Simulation summary

1. alpha-AlAsO4: PBE density 3.150 g/cm³, mean distance to the nearest neighbour 1.724 Å, lattice constant a 5.137 Å, lattice constant c 11.48 Å, mean distance from the As site to its 4 nearest neighbours 1.716 Å [experiment: density 3.36 g/cm³ (trigonal, 293 K, X-ray density), a = 5.03, c = 11.234 Å (diffraction)]
2. Ga3NSb2 (Immm): rev-vdW-DF2 density 6.439 g/cm³, mean distance to the nearest neighbour 2.391 Å, lattice constant a 3.107 Å, lattice constant b 4.931 Å, lattice constant c 15.71 Å, mean distance from the Ga site to its 2 nearest neighbours 2.225 Å